With r2SCAN+U, we obtain for Mn₃VO₆ (space group P3̄m1, No. 164) a calculated electronic band gap of 0.00 eV.

With HSE06 hybrid DFT, we obtain for stannite Cu₂ZnSnS₄ a calculated electronic band gap of 1.16 eV.

Calculations on NbS₃-I (space group P1̄, No. 2) with HSE06 hybrid DFT yield a calculated electronic band gap of 1.09 eV. Experimentally, it has a band gap of 1.0 eV (photoconduction edge).

Calculations on RbMgSb (space group P6̄m2, No. 187) with HSE06 hybrid DFT yield a calculated electronic band gap of 1.36 eV.

With HSE06 hybrid DFT, we obtain for RbBeNbO4 (space group I-4) a calculated electronic band gap of 5.77 eV.

Calculations on Ti₃Ta₆C₇Br₂ (space group P3m1, No. 156) with r2SCAN+rVV10 yield a calculated electronic band gap of 0.00 eV.

With HSE06 with spin-orbit coupling, we obtain for Cs₂NaTaS₄ (space group Fddd, No. 70) a calculated electronic band gap of 3.81 eV.

With HSE06 hybrid DFT, we obtain for Y₂MgSiO₆ (space group P2₁/c, No. 14) a calculated electronic band gap of 7.39 eV.

With DFT (PBE), we obtain for LuZrCl₇ (space group P1̄, No. 2) a calculated electronic band gap of 4.06 eV.

Calculations on BiNbO₄ (space group I4₁/amd, No. 141) with HSE06 hybrid DFT yield a calculated electronic band gap of 3.83 eV. Measurements on BiNbO4 (phase not stated) find a band gap of 3.5 eV.

Calculations on TaRhB (space group Pnma, No. 62) with r2SCAN meta-GGA yield a calculated electronic band gap of 0.00 eV.

Calculations on YAuIn (space group P6̄2m, No. 189) with DFT (PBE) yield a calculated electronic band gap of 0.00 eV.

With HSEsol, we obtain for LiSrAs (space group P6̄m2, No. 187) a calculated electronic band gap of 1.18 eV.

With HSE06 hybrid DFT, we obtain for Li₃AgTe₂ (space group Pn3̄m, No. 224) a calculated electronic band gap of 1.85 eV.

Calculations on alpha-CsCl (space group Pm3̄m, No. 221) with r2SCAN0 yield a calculated electronic band gap of 7.72 eV. In the lab, it shows a band gap of 8.3 eV.

With HSE06 hybrid DFT, we obtain for LiZn₂BO₄ (space group Pc, No. 7) a calculated electronic band gap of 4.77 eV.

Calculations on vacancy-ordered double perovskite Cs₂TeBr₆ with an optimally tuned hybrid with spin-orbit coupling yield a calculated electronic band gap of 3.27 eV. Measurements on it find an optical gap of 1.9 eV (powder, absorption edge).

With r2SCAN meta-GGA, we obtain for Sb₂O₃ (space group P2₁/c, No. 14) a calculated electronic band gap of 2.98 eV. Measurements on Sb2O3 (senarmontite, Fd-3m) find a band gap of 4.2 eV.

With HSE06 hybrid DFT, we obtain for Cu2SnTe3 (space group Imm2) a calculated electronic band gap of 0.10 eV.

With HSEsol, we obtain for LiTaO₂ (space group P6₃/mmc, No. 194) a calculated electronic band gap of 2.73 eV.

Calculations on W₂Os₃Pd₃ (space group P6̄m2, No. 187) with r2SCAN meta-GGA yield a calculated electronic band gap of 0.00 eV.

With HSE06 hybrid DFT, we obtain for KLaGeSe4 (space group P21) a calculated electronic band gap of 2.62 eV.

Calculations on ordered PbMg₀.₅Cd₀.₅O₃ (space group R3, No. 146) with HSE06 hybrid DFT yield a calculated electronic band gap of 1.75 eV.

With DD-RSH-CAM, we obtain for Ca₂CN (space group C2/m, No. 12) a calculated electronic band gap of 2.60 eV.

With HSE06 hybrid DFT, we obtain for Sr₂YNbO₆ (space group I4mm, No. 107) a calculated electronic band gap of 4.49 eV. In the lab, Sr2YNbO6 (P21/c) shows a band gap of 3.9 eV (powder, diffuse reflectance).

With DFT (PBE), we obtain for TaWB (space group Cmcm, No. 63) a calculated electronic band gap of 0.00 eV.

With HSE06 hybrid DFT, we obtain for AgInS₂ (space group Pna2₁, No. 33) a calculated electronic band gap of 1.65 eV. Experimentally, it has a band gap of 1.94 eV (powder, diffuse reflectance).

With HSE06 hybrid DFT, we obtain for RbTlF2 (space group R-3m) a calculated electronic band gap of 4.63 eV.

Calculations on ordered Na₀.₅Li₀.₅BaF₃ (space group P2₁/c, No. 14) with r2SCAN meta-GGA yield a calculated electronic band gap of 7.68 eV.

With r2SCAN meta-GGA, we obtain for SrAu₅ (space group P6/mmm, No. 191) a calculated electronic band gap of 0.00 eV.

Calculations on CuScS₂ (space group P3̄m1, No. 164) with HSE06 hybrid DFT yield a calculated electronic band gap of 1.21 eV. When CuScS2 (P3m1) is measured, the band gap is 2.05 eV (powder, diffuse reflection spectroscopy).

Calculations on ordered Mg₀.₅Cd₀.₅S (space group Pmc2₁, No. 26) with r2SCANh yield a calculated electronic band gap of 3.35 eV.